Simulation summary

AM05 run on ScCu2AlO4 (P-3m1), (11-20) facet, 7.5 Å film finished: electron affinity χ = 2.32 eV
PBE+D3(BJ) run on CuSb2AlTe5 (P3m1), neutral tellurium vacancy (VTe) (site 1 of 5), 36-atom cell (remark: doubtful: the average over energy may be far from the value at the Fermi level itself, and can even change the other way) finished: density of states N(E) averaged over approximately E_F ± 0.4 eV = 0.301 states/eV per atom
PET-OMat-S (machine-learned potential) run on alpha′-Ga2S3 (Cc) finished: cell volume per atom = 22.9 Å³ per atom; vs lab value: volume 21.34 Å³/atom (294 K, diffraction)
GGA-PBEsol run on PbFBr (P4/nmm) finished: lattice parameter a = 4.145 Å, lattice parameter c = 7.540 Å; vs lab value: a = 4.18, c = 7.59 Å
r²SCAN run on ZrVC2 (P4/mmm), under +1.5% of biaxial strain in the (001) plane finished: density of states N(E) averaged over approximately E_F ± 0.4 eV = 0.445 states/eV per atom
GGA-PBE run on GeSiN2O (P21), (1 0 0) facet, 9.7 Å film finished: electron affinity χ = 3.96 eV
WC run on Co2NiSi6 (Immm), (0 0 1) facet, 16.8 Å film finished: density of states N(E) averaged over approximately E_F ± 0.2 eV = 0.353 states/eV per atom
MACE-MPA-0 (machine-learned potential) run on InLiO (P4/mmm), neutral interstitial indium (In_i), 24-atom cell, from the pure elements finished: formation enthalpy = 0.20 eV